Simulation summary

CeZrSb (I4/mmm) | r2SCAN+rVV10 | largest atomic moment 1.21 μB | magnetisation 0.00 T | size of the spin polarisation at Fermi level 0.0 % | lead of parallel spins over the best other order -10 meV per magnetic atom
LiUTe2 (P-3m1) | r2SCAN+rVV10 (remark: the magnetic order is undecided) | largest atomic moment 2.68 μB | magnetisation 0.30 T | size of the spin polarisation at Fermi level 100 % | lead of parallel spins over the best other order 3 meV per magnetic atom
Fe<sub>2</sub>AsP (P2<sub>1</sub>/c, #14) | r²SCAN | largest atomic moment 1.57 μB | magnetisation 0.00 T | size of the spin polarisation at Fermi level 0.0 % | lead of parallel spins over the best other order -94 meV per magnetic atom
ScCsF3 (R-3m, rhombohedral) | r2SCAN+rVV10 | largest atomic moment 0.56 μB | magnetisation 0.00 T
ThVB4 (Cmmm) | r²SCAN | largest atomic moment 0.99 μB | magnetisation 0.00 T | size of the spin polarisation at Fermi level 0.0 % | lead of parallel spins over the best other order -58 meV per magnetic atom
CoV<sub>2</sub>O<sub>7</sub> (R-3, #148) | r2SCAN+U | largest atomic moment 0.98 μB | magnetisation 0.00 T | lead of parallel spins over the best other order -1 meV per magnetic atom
Mn<sub>4</sub>Fe<sub>5</sub>Ga<sub>2</sub>Ge<sub>3</sub> (Cmmm, #65) | r²SCAN | largest atomic moment 3.53 μB | magnetisation 0.00 T | size of the spin polarisation at Fermi level 0.0 % | lead of parallel spins over the best other order -16 meV per magnetic atom
rutile-type CrO<sub>2</sub> | r²SCAN | largest atomic moment 1.83 μB | magnetisation 0.83 T | size of the spin polarisation at Fermi level 100 % | lead of parallel spins over the best other order 49 meV per magnetic atom [measured: saturation magnetisation 0.647 T (rutile, 293 K)]
EuYAl<sub>4</sub> (F-43m, #216) | r²SCAN | largest atomic moment 6.89 μB | magnetisation 0.00 T | size of the spin polarisation at Fermi level 0.0 % | lead of parallel spins over the best other order -19 meV per magnetic atom
Y2ScPd (Pnma) | r²SCAN (remark: the magnetic order is undecided) | largest atomic moment 0.08 μB | magnetisation 0.05 T | size of the spin polarisation at Fermi level 10 % | lead of parallel spins over the best other order 3 meV per magnetic atom
NaLu<sub>3</sub>C (P-3m1, #164) | r2SCAN+rVV10 | largest atomic moment 0.32 μB | magnetisation 0.00 T | size of the spin polarisation at Fermi level 0.0 % | lead of parallel spins over the best other order -1 meV per magnetic atom
V2Mo5S13 (R3) | r²SCAN | largest atomic moment 1.98 μB | magnetisation 0.00 T | lead of parallel spins over the best other order -7.2 meV per magnetic atom
ScMg2 (P-3m1) | r²SCAN (remark: the magnetic order is undecided) | largest atomic moment 0.34 μB | magnetisation 0.09 T | size of the spin polarisation at Fermi level 10 % | lead of parallel spins over the best other order 2 meV per magnetic atom
CoCuGa (P2/m) | r²SCAN | largest atomic moment 1.07 μB | magnetisation 0.00 T | size of the spin polarisation at Fermi level 0.0 %
Sc<sub>2</sub>Co<sub>3</sub>Si<sub>5</sub> (C2/c, #15) | r²SCAN (remark: the magnetic order is undecided) | largest atomic moment 0.49 μB | magnetisation 0.00 T | size of the spin polarisation at Fermi level 0.0 % | lead of parallel spins over the best other order -3 meV per magnetic atom
Ca2MnCoSi2 (P-4m2) | r²SCAN (remark: the magnetic order is undecided) | largest atomic moment 3.32 μB | magnetisation 0.21 T | size of the spin polarisation at Fermi level 52 %
PbMnSbO<sub>6</sub> (P312, #149) | r2SCAN+U (remark: the magnetic order is undecided) | largest atomic moment 2.58 μB | magnetisation 0.26 T | size of the spin polarisation at Fermi level 4 % | lead of parallel spins over the best other order 1 meV per magnetic atom
CeCuAs<sub>2</sub> (P4/nmm, #129) | r²SCAN | largest atomic moment 0.78 μB | size of the spin polarisation at Fermi level 0.0 %
LaNi<sub>4</sub>Cd (F-43m, #216) | r²SCAN | largest atomic moment 0.26 μB | magnetisation 0.10 T | size of the spin polarisation at Fermi level 53 % | lead of parallel spins over the best other order 6 meV per magnetic atom
NbSBr (I-4m2) | r²SCAN | largest atomic moment 0.28 μB | magnetisation 0.00 T | lead of parallel spins over the best other order -2.8 meV per magnetic atom
Ba<sub>3</sub>Sc<sub>4</sub>Sn<sub>4</sub> (I4/mmm, #139) | r²SCAN | largest atomic moment 0.33 μB | magnetisation 0.00 T | size of the spin polarisation at Fermi level 0.0 % | lead of parallel spins over the best other order -14 meV per magnetic atom
CrBrClF (P-1, #2) | r2SCAN+rVV10 (remark: the magnetic order is undecided) | largest atomic moment 2.43 μB | magnetisation 0.42 T | lead of parallel spins over the best other order 0.0 meV per magnetic atom
NaGdS2 (C2/m) | r²SCAN (remark: the magnetic order is undecided) | largest atomic moment 6.97 μB | magnetisation 0.30 T | lead of parallel spins over the best other order -3 meV per magnetic atom [measured: NaGdS2 (R-3m): saturation moment per atom 1.8 μB (powder, 0.5 K, SQUID magnetometry)]
Mn<sub>2</sub>Ni<sub>3</sub>Sn<sub>2</sub> (P-4m2, #115) | r²SCAN | largest atomic moment 3.82 μB | magnetisation 0.92 T | size of the spin polarisation at Fermi level 5 % | lead of parallel spins over the best other order 35 meV per magnetic atom
TiPt<sub>2</sub>H (I-4m2, #119) | r²SCAN (remark: the magnetic order is undecided) | largest atomic moment 0.54 μB | magnetisation 0.15 T | size of the spin polarisation at Fermi level 22 % | lead of parallel spins over the best other order 0.4 meV per magnetic atom
CuZrTe2 (P3m1) | r2SCAN+rVV10 | largest atomic moment 0.45 μB | magnetisation 0.08 T | size of the spin polarisation at Fermi level 18 % | lead of parallel spins over the best other order 3 meV per magnetic atom
Ba<sub>3</sub>TiTe<sub>5</sub> (Imm2, #44) | r2SCAN+rVV10 (remark: the magnetic order is undecided) | largest atomic moment 1.23 μB | magnetisation 0.03 T | size of the spin polarisation at Fermi level 61 %
MnCu<sub>4</sub>In (P6<sub>3</sub>mc, #186) | r²SCAN | largest atomic moment 4.20 μB | magnetisation 0.60 T | size of the spin polarisation at Fermi level 34 % | lead of parallel spins over the best other order 50 meV per magnetic atom [measured: ordered moment 4.5 μB (for Mn, at 22 K, by neutron diffraction)]
GdCu (Pnma) | r²SCAN (remark: the magnetic order is undecided) | largest atomic moment 7.28 μB | magnetisation 2.09 T | size of the spin polarisation at Fermi level 22 % | lead of parallel spins over the best other order 1 meV per magnetic atom
NiTi2Te4 (C2/m) | r2SCAN+rVV10 | largest atomic moment 0.53 μB | magnetisation 0.00 T | size of the spin polarisation at Fermi level 44 %
CoO<sub>2</sub> (P-3m1, #164) | GGA-PBE | largest atomic moment 0.71 μB | magnetisation 0.00 T | size of the spin polarisation at Fermi level 0.0 % | lead of parallel spins over the best other order -1 meV per magnetic atom
Sr<sub>2</sub>CoO<sub>4</sub> (I4/mmm, #139) | r²SCAN | largest atomic moment 1.69 μB | magnetisation 0.26 T | size of the spin polarisation at Fermi level 66 % | lead of parallel spins over the best other order 18 meV per magnetic atom